DFT results

Within PW91, L12 TiCo3 (Pm-3m) is found to have a net moment of 0.00 μB per atom.
Within DFT-r2SCAN, orthorhombic CoFeMn<sub>2</sub> (Pmmm) is found to have a net moment of 1.71 μB per atom.
tetragonal Ru<sub>2</sub>LaLiO<sub>6</sub> (P4/mmm) (external pressure of 10 GPa) was studied in DFT-PBE (remark: doubtful), where its net moment equals 0.08 μB per atom.
trigonal CrCsS<sub>2</sub>O<sub>8</sub> (P321) was studied in PBE+U, where its net moment equals 0.00 μB per atom. Experiment gives CrCsS2O8 (P-3) a saturation moment per atom of 0.25 μB (powder, 1.8 K, magnetisation against field).
Within DFT (LDA), tetragonal CuCo<sub>2</sub> (I4/mcm) is found to have a net moment of 1.10 μB per atom.
cubic Ru<sub>3</sub>Gd (Pm-3m) was studied in DFT-PBEsol, where its net moment equals 1.51 μB per atom.
Within AM05, tetragonal VHfN<sub>2</sub> (P4/mmm) (remark: doubtful) is found to have a net moment of 0.13 μB per atom.
triclinic VBiCoO<sub>5</sub> (P-1) was studied in DFT-r2SCAN, where its net moment equals 0.38 μB per atom.
Within DFT-PBEsol, CuV2S4 (Fd-3m) (at 1.5 GPa) is found to have a net moment of 0.38 μB per atom.
rhombohedral Ru<sub>2</sub>BiLaO<sub>6</sub> (R3) was studied in DFT-PBE, where its net moment equals 0.20 μB per atom.
tetragonal VCaSrO<sub>4</sub> (I4mm) (+4.5% shear, axes [110] and [001]) was studied in DFT (LDA), where its net moment equals 0.11 μB per atom.
SbVSe4 (P-6m2) (+2% biaxial strain in the (0001) plane) was studied in PBE+D3(BJ), where its net moment equals 0.15 μB per atom.
cubic SnCo<sub>2</sub>Ag (F-43m) was studied in DFT (LDA), where its net moment equals 0.67 μB per atom.
hcp Ni (+1.6% strain applied along the [1-100] axis) was studied in DFT-r2SCAN, where its net moment equals 0.68 μB per atom. As measured, unstrained Ni (fcc, Fm-3m) has a saturation moment per atom of 0.616 μB (ground state, T = 0).
Within PBE+D3(BJ), hexagonal FeSe<sub>2</sub> (P6<sub>3</sub>/mmc) is found to have a net moment of 0.61 μB per atom.
InVP2Cl2 (Pm) (+0.5% biaxial strain in the (100) plane) was studied in DFT (LDA), where its net moment equals 0.33 μB per atom.
orthorhombic NiCoFeMn (Pmm2) (-1.6% isotropic strain within the (001) plane) was studied in r²SCAN+rVV10, where its net moment equals 2.07 μB per atom. Experimentally, unstrained NiCoFeMn (fcc, Fm-3m) has a saturation moment per atom of 0.19 μB (as-cast, not at 0 K).
Within DFT (LDA), tetragonal NiCo<sub>2</sub>Fe (P4/mmm) (-1% strain applied along the [100] axis) is found to have a net moment of 1.47 μB per atom.
MgMnF4 (Cmmm) (+1% uniaxial strain along [010]) was studied in BLYP+U, where its net moment equals 0.83 μB per atom.
SbNi2AlO6 (R3) (+1% biaxial strain in the (0001) plane) was studied in DFT-PBE, where its net moment equals 0.00 μB per atom.
orthorhombic VHfO<sub>4</sub> (Pmc2<sub>1</sub>) (+0.5% strain applied along the [001] axis) was studied in DFT (LDA), where its net moment equals 0.14 μB per atom.
NbVO4 (I41md) (-4.5% uniaxial strain along [001]) was studied in DFT-HSE06, where its net moment equals 0.33 μB per atom.
Within PBE+U, orthorhombic TlFeCsF<sub>6</sub> (Imma) is found to have a net moment of 0.00 μB per atom.
tetragonal Bi<sub>2</sub>CoMn<sub>4</sub> (I4/mcm) was studied in DFT-PBE, where its net moment equals 2.20 μB per atom.